{"compound": "boron triiodide", "space_group": "No. 176", "method": "DD-r2SCANH with spin-orbit coupling", "calculated VBM–CBM gap [eV]": 4.43}
{"compound": "Al₄Cu", "space_group": "No. 124", "method": "PBE", "calculated VBM–CBM gap [eV]": 0.00}
{"compound": "3R-gallium selenide", "method": "HSE06", "calculated VBM–CBM gap [eV]": 1.99, "measured": "band gap 2.0 eV"}
{"compound": "Nb₂Sn₂O₇", "space_group": "No. 80", "method": "r2SCAN", "calculated VBM–CBM gap [eV]": 1.35, "measured": "Nb2Sn2O7 (pyrochlore, cubic, Fd-3m): band gap 2.22 eV (powder, UV-vis diffuse reflectance)"}
{"compound": "L-antimony(III) oxyfluoride", "method": "HSE06", "calculated VBM–CBM gap [eV]": 4.21}
{"compound": "ScB₂C₂", "space_group": "No. 26", "method": "r2SCAN", "calculated VBM–CBM gap [eV]": 0.00}
{"compound": "AlNa₂RbH₆", "space_group": "No. 160", "method": "r2SCAN", "calculated VBM–CBM gap [eV]": 2.89}
{"compound": "Ti₄Mg₃C₃O₄", "space_group": "No. 166", "method": "PBEsol", "calculated VBM–CBM gap [eV]": 0.00}
{"compound": "lithium metavanadate", "space_group": "No. 161", "method": "r2SCAN", "calculated VBM–CBM gap [eV]": 2.72, "measured": "LiVO3 (C2/c): band gap 3.1 eV (powder, 295 K, diffuse reflectance)"}
{"compound": "ZrOSe", "space_group": "P4/nmm", "method": "G0W0 with spin-orbit coupling", "calculated VBM–CBM gap [eV]": 1.45}
{"compound": "PbSb₂S₄", "space_group": "No. 166", "method": "DD-r2SCANH with spin-orbit coupling", "calculated VBM–CBM gap [eV]": 0.77, "measured": "PbSb2S4 (zinkenite, F5_6 orthorhombic, Pnma): band gap 1.13 eV (300 K, photoconductivity spectra)"}
{"compound": "tin dioxide", "space_group": "No. 87", "method": "HSE06", "calculated VBM–CBM gap [eV]": 3.67, "measured": "SnO2 (P42/mnm): band gap 3.5 eV (n-type electrode)"}
{"compound": "cubic iron diselenide", "method": "r2SCAN+rVV10", "calculated VBM–CBM gap [eV]": 0.41, "measured": "FeSe2 (Pnnm): band gap 0.9 eV"}
{"compound": "Bi₂AuSm", "space_group": "No. 129", "method": "r2SCAN+rVV10", "remark": "4f levels left out", "calculated VBM–CBM gap [eV]": 0.00}
{"compound": "WZnN₂", "space_group": "No. 160", "method": "r2SCAN+rVV10", "calculated VBM–CBM gap [eV]": 0.18}
{"compound": "Hg₄CuMg₆", "space_group": "No. 72", "method": "r2SCAN", "calculated VBM–CBM gap [eV]": 0.00}